Calculated properties

In experiments on unstrained Sb2Se2Te (R3m), the volume is 28.79 Å³/atom (diffraction). Calculations on Sb2Se2Te [R-3m] (+1% (0001) biaxial strain) with DFT (LDA) yield an atomic volume of 27.6 Å3/atom.